compound, symmetry, system, functional, remark, highest optical phonon frequency at Γ [cm⁻¹], experiment
1T-palladium ditelluride, -, pressure: 0.5 GPa, PBEsol, without LO-TO splitting, 186, -
HfSiC2, R3m, -, MACE-MPA-0 (machine-learned potential), without LO-TO splitting, 633, -
W2TaC3, P-6m2, -, SevenNet-0 (machine-learned potential), without LO-TO splitting, 646, -
cubic zinc sulfide, -, -1.2% (001) biaxial strain, SevenNet-0 (machine-learned potential), without LO-TO splitting, 237, unstrained ZnS (F-43m): highest zone-centre phonon = 277 cm⁻¹ (Raman scattering at room temperature)
hexagonal close-packed rhenium, -, pressure: 4 GPa, PBE, without LO-TO splitting, 114, -
TiTaVC2, R3m, -, PET-OMat-S (machine-learned potential), without LO-TO splitting, 660, -
2H-SiC, P63mc, -2.25% biaxial strain in the (10-10) plane, PET-OMat-S+D3(BJ) (machine-learned potential), without LO-TO splitting, 879, "unstrained SiC (3C (zinc blende), F-43m): highest zone-centre phonon = 797.5 cm⁻¹ (292 K, FTIR reflectance)"
D022 TiAl3, I4/mmm, +1.6% uniaxial strain along [001], PET-MAD-S 1.6 (machine-learned potential), without LO-TO splitting, 347, -